First-principles data

Compound & Space group & Case & Theory & Remark & Result & experiment \\
\hline
orthorhombic FeIr3Zn2 & Cmmm & - & DFT (PBEsol) & - & bulk modulus B0 248 GPa & - \\
orthorhombic Ba2PbF6 & Immm & - & DFT-LDA & - & effective mass of electrons 0.95 mₑ & - \\
monoclinic In6P5As & C2 & point defect Vac_In× (site 1 of 3), supercell of 36 atoms & DFT (r2SCAN) & - & average nearest-neighbor outward relaxation at the defect site -0.213 angstrom; maximum atomic displacement in the host lattice 0.239 angstrom & - \\
orthorhombic TaSi2C3(110) & Cmc2_1 & 9.8 Å thick film & r2SCAN+SOC & - & density of states within about 0.2 eV of the Fermi energy 0.355 states/eV per atom & - \\
tetragonal Ba2MgS2I2(100) & I4/mmm & 7.4 Å thick film & hybrid DFT (HSE06) & - & specific surface energy 0.44 J/m2 & - \\
SnGeSb4Te8 & Pm & sheet, 1 layer & SevenNet-l3i5+D3(BJ) (machine-learned potential) & - & formation energy -0.09 eV atom⁻¹ & - \\
monoclinic In6TeS2Se3 & Cm & 2D form, 1L & rVV10 & - & cleaving energy 0.32 J/m2 & - \\
hexagonal Ti3SiGe2 & P6_3/mmc & point defect Vac_Ti× (next to 6 Ge), 36-atom supercell, referenced to the pure elements & PET-OMAD-S (machine-learned potential) & - & formation enthalpy 2.79 eV & - \\
bct Sn & I4/mmm & - & DFT (PBEsol) & - & cell volume per atom 26.3 Å^3/atom & volume 29.51 Å³/atom (diffraction) \\
tetragonal Ir3Si & I4/mcm & substitutional vanadium impurity at the silicon site, sublattice concentration 1/8 & vdW-DF3-opt1 & - & density of states within about 0.4 eV of the Fermi energy 0.580 states/eV per atom & - \\
trigonal Zr3NbAl2C2(11-20) & P3m1 & 8.1 Å thick film & hybrid DFT (HSE06) & doubtful: it includes the strain energy of another functional's geometry & specific surface energy 2.27 J/m2 & - \\
tetragonal VSiTe & P4/nmm & 2D form, 2-layer & rMS-RPBEl & - & density of states within about 0.2 eV of the Fermi energy 0.595 states/eV per atom & - \\